Simulation summary

formula, symmetry, case, functional, remark, result, experimental value
BaV2N4, "P-31m, trigonal", -, DFT (r2SCAN), -, bulk modulus B0 88 GPa, -
In8Al23BP32, "P-42m, tetragonal", -, r²SCANh, -, theoretical band gap including spin-orbit coupling 2.40 eV; density ρ 3.10 g/cm^3; E_compound − E_competing phases 38 meV atom⁻¹, -
HfTi3N4, "Cmmm, orthorhombic", (201)-oriented surface, DFT (r2SCAN), "on (201), N next to Hf, H to Hf and N", energy barrier for NH3 dissociation from the molecularly adsorbed state (r²SCAN) 0.75 eV; transition-state energy ETS for dissociative adsorption of NH3 (r²SCAN) -0.175 eV, -
Hf2ON2, "P1, triclinic", Zn interstitial (Zn_i), "r²SCAN, against HSE06's band edges", -, "donor ionization energy ΔED from the conduction band edge 0.37 eV; deepest defect transition level, from the nearer of the VBM and CBM 0.37 eV", -
Hf4TiN5, R-3m, interstitial B, DFT (r2SCAN), -, change in total magnetization of the cell upon insertion of one B atom 0.00 Bohr magnetons, -
VCu2, "P4/nmm, tetragonal", -, DFT (r2SCAN), -, mean atomic volume 12.1 Å³/atom, -
sodalite-type Cd4Al6O12Te, -, (100)-oriented surface, "band alignment (HSE06, as a correction to r²SCAN+rVV10)", a learned potential puts a cut that couldn't be used 0.65 J/m² lower, "barrier height min(Φe, Φh) from InP at the HSE06 level -0.21 eV; HSE06 hole injection barrier from InP at the lowest-energy surface 2.71 eV; HSE06 conduction band offset relative to InP for the most stable surface -0.21 eV", -
Fe11O12, "P-1, triclinic", -, r²SCAN+U, -, magnetic moment 0.00 μ_B/atom, -
beta-manganese monoboride, -, -, DFT (r2SCAN), another defect is cheaper, minimum site-exchange energy of two unlike atoms 7.79 eV, -
CoSbSe, "P213, cubic", -, r²SCAN+rVV10, -, enthalpy of formation -0.29 eV per atom, -
CaIn, Pm-3m, -, DFT (r2SCAN), -, bulk modulus B0 38 GPa, -
η-TiNi3, P63/mmc, neutral Ni vacancy, DFT (r2SCAN), -, change in net spin moment caused by a single vacancy 0.00 Bohr magnetons, -
AgIn5Te8, C2, -, r²SCAN+rVV10, -, density ρ 5.76 g/cm^3; E_compound − E_competing phases -8 meV atom⁻¹; cohesive energy (E_coh) 2.98 eV per atom, -
Y4SbS2, Cmcm, (023) surface, r²SCAN+rVV10, -, surface energy 1.08 J m⁻², -
YTaC2, "Pnma, orthorhombic", -, DFT (r2SCAN), -, area-weighted mean surface energy from the Wulff construction 2.019 J m⁻²; fraction of the Wulff shape covered by the predominant {hkl} family 29 %; flatness of the minimum-surface-energy crystal shape 1.02; elongation of the equilibrium morphology 1.29; particle sphericity from the Wulff construction 0.94; energy of formation of a 5 nm nanocrystal -0.376 eV per atom, -
PbMgI4, "P2/m, monoclinic", -, HSE06+D3, -, enthalpy of formation -0.92 eV per atom, -
FePt2, "I4/mmm, tetragonal", -, DFT (r2SCAN), -, minimum site-exchange energy of two unlike atoms 0.48 eV, -
MnP-type rhodium germanide, -, -, DFT (r2SCAN), -, mean atomic volume 15.1 Å³/atom, volume = 15.01 Å³/atom (diffraction)
RbC4O3N2H4I, "P21/c, monoclinic", -, DFT (r2SCAN), -, density ρ 2.51 g/cm^3; E_compound − E_competing phases 84 meV atom⁻¹; cohesive energy (E_coh) 4.73 eV per atom, -
Pb2P2Se6 (lead hexaselenohypodiphosphate), "P21/c, monoclinic", -, r²SCAN+rVV10, -, bulk modulus B0 36 GPa, -
CdZn4Se5, "I-4m2, tetragonal", -, r²SCAN+rVV10, -, bulk modulus B0 65 GPa, -
Mo4Ni2N, Fd-3m, "(110) surface, no spin", DFT (r2SCAN), -, surface energy 2.85 J m⁻², -
DyFeSi, P4/nmm, -, DFT (r2SCAN), -, density ρ 7.58 g/cm^3; E_compound − E_competing phases 49 meV atom⁻¹; DOS at the Fermi level 0.81 per eV per atom, -
FeSi8As7S8, "P1, triclinic", -, r²SCAN+rVV10, the magnetic order is undecided, magnetic moment 0.12 μ_B/atom, -
Hf2AlSi2, "Immm, orthorhombic", (011)-oriented surface, DFT (r2SCAN), -, surface energy 1.52 J m⁻², -
Sc2Pd3Sn, "P-3m1, trigonal", (11-20)-oriented surface, DFT (r2SCAN), "on (11−20), C next to Sc, H to Pd and Sc", energy barrier for CH4 dissociation from the molecularly adsorbed state (r²SCAN) 0.77 eV; energy barrier for dissociating gaseous CH4 on the surface (r²SCAN) 0.557 eV; transition-state energy ETS for dissociative adsorption of CH4 (r²SCAN) 0.56 eV, -
Y2Ir3Ge5, Ibam, -, DFT (r2SCAN), -, elongation of the equilibrium morphology 1.11; flatness of the minimum-surface-energy crystal shape 1.08; fraction of the Wulff shape covered by the predominant {hkl} family 20 %; area-weighted mean surface energy from the Wulff construction 1.282 J m⁻²; energy of formation of a 5 nm nanocrystal -0.600 eV per atom; particle sphericity from the Wulff construction 0.96, -
zinc-blende magnesium telluride, -, Cu interstitial (Cu_i), "r²SCAN+rVV10, against HSE06's band edges", -, "donor ionization energy ΔED from the conduction band edge 0.71 eV; defect acceptor level above the valence band edge 2.78 eV; deepest defect transition level, from the nearer of the VBM and CBM 0.71 eV", -
Tm2Te5, "Cmcm, orthorhombic", (010)-oriented surface, r²SCAN+rVV10, -, vacuum work function 4.92 eV, -
TaTe5, "Cmcm, orthorhombic", -, vdW-DF3-opt2, -, magnetic moment 0.00 μ_B/atom, -
cubic barium stannate, "Pm-3m, cubic", -, DFT (r2SCAN), -, STH level depth 0.96 eV; self-trapping energy EST of a hole 0.223 eV, -
Ga3AlO6, R-3, -, r²SCAN+rVV10, -, density ρ 5.76 g/cm^3; E_compound − E_competing phases 48 meV atom⁻¹; cohesive energy (E_coh) 5.37 eV per atom, -